Calculated properties

AlNbO4 in P-4m2, at 4 GPa | optB88-vdW | volume 9.8 Å³ per atom
ordered Ti₅Ge₂.₅Si₀.₅ in Amm2, #38 | PET-OMAD-S (machine-learned potential) (remark: without LO-TO splitting) | highest zone-center phonon frequency 399 cm⁻¹
ordered Mg₀.₇₅Zn₀.₂₅O in P4/mmm, #123 | PBEsol | energy relative to the R-3m structure -4.17 meV/atom
ordered Mg₀.₅Zn₀.₅SnO₃ in R3, #146 | r²SCAN | hole mass (harmonic mean over directions) 2.080 m_e
YNbO₄ in Cmmm, #65 | PET-OMat-S (machine-learned potential) | volume 13.7 Å³ per atom [experimental value: YNbO4 (C2/c): volume = 12.36 Å³/atom (diffraction)]
Sc₄Co₇Ge₆ in Im3̄m, #229 | PBE | volume 14.2 Å³ per atom
TiZr₂NbSi₈ in Pmm2, #25 | r²SCAN | formation energy -0.55 eV per atom
Y₂Ge₂Te₅ in P3̄m1, #164, P3̄m1 ordered phase, 43% dissimilar pairs | rVV10 | volume 32.4 Å³ per atom
Zn6GaBi in R-3m | PBE | density 7.488 g/cm³ | mean distance to the nearest neighbour 2.697 Å | lattice constant a 4.325 Å | lattice constant c 27.55 Å | mean distance from the Zn site to its first shell of neighbours 2.897 Å
TiSiC₂ in P6₃mc, #186 | PBEsol | density 3.587 g/cm³ | mean distance to the nearest neighbour 1.928 Å | lattice constant a 3.169 Å | lattice constant c 10.64 Å | mean distance from the Ti site to its 4 nearest neighbours 2.009 Å
NbP in I4₁md, #109 | LDA | formation energy -1.09 eV per atom
MnFe in Pm-3m, -1.5% uniaxial strain along [111] | PBEsol | density of states within about 0.2 eV of the Fermi level 1.135 states/eV per atom | mean Fermi velocity 3.093 10⁵ m/s | spin polarisation near the Fermi level 51.83 % | largest spin moment on one atom 1.604 μB | energy relative to the unstrained cell 3.237 meV/atom | uniaxial stress, positive in tension -6.564 GPa
AuAgSn₂ in Imm2, #44, fixed AuCuSn₂ cell | LDA | density of states at the Fermi level 0.284 states/eV per atom
PbGe₅ in I4̄m2, #119 | LDA | formation energy 0.11 eV per atom
ScInGaN3 in C2/m | LDA | density 6.925 g/cm³ | mean distance to the nearest neighbour 2.130 Å | lattice constant a 13.50 Å | lattice constant b 3.165 Å | lattice constant c 6.252 Å | β of the conventional cell 102.9 °
BaZnOS in Cmcm | r²SCAN | volume 19.5 Å³ per atom [experimental value: volume = 19.47 Å³/atom (240 K, diffraction)]
CuSn₄ in Ccce, #68, (010) in-plane biaxial strain of +1.5% | PET-MAD-S 1.6 (machine-learned potential) (remark: doubtful) | energy relative to the unstrained cell 3.790 meV/atom | mean in-plane stress, positive in tension 1.575 GPa
m-HfO₂, +1.8% [100]/[010] shear strain | PET-OMat-S (machine-learned potential) | energy relative to the unstrained cell 1.518 meV/atom | shear stress 2.328 GPa
Cs₂LiLaCl₆ in P4/mmm, #123, (001) in-plane biaxial strain of -3% | PBE | volume 31.0 Å³ per atom
Mn6GeSi in P4/mmm | PBE (remark: not the ground state) | net magnetic moment 1.31 μB per atom
ordered Mg₀.₅Zn₀.₅Cl₂ in P4̄m2, #115, ε_[110] = -1%, uniaxial | LAK | mean electron effective mass 0.44 electron masses
ordered Hf₀.₂₅Ti₀.₇₅O₂ in C222, #21, under biaxial strain of +3% in the (100) plane, other dimensions fixed | CHGNet 0.3.0 (machine-learned potential) | energy relative to the unstrained cell 24.65 meV/atom | mean in-plane stress, positive in tension 10.08 GPa
ordered Hf₀.₇₅Ti₀.₂₅Si in Cmmm, #65 | MACE-MPA-0 (machine-learned potential) | volume 18.3 Å³ per atom
ordered FeSn₀.₂₅Si₀.₇₅ in R3, #146 | PBE (remark: doubtful: the gap is so narrow that the bands may be crossed or inverted) | calculated smallest direct gap 0.091 eV